DFT results

We ran HSE06@PBE on Li3PO4 [#218] and found that its calculated largest energy gap near the Fermi level is 7.408 eV and its calculated ε(lowest unoccupied) − ε(highest occupied) is 7.408 eV. Experimentally, Li3PO4 (Pnma) has an optical gap of 8.16 eV (single crystal, 293 K, optical absorption edge at K = 100 cm-1).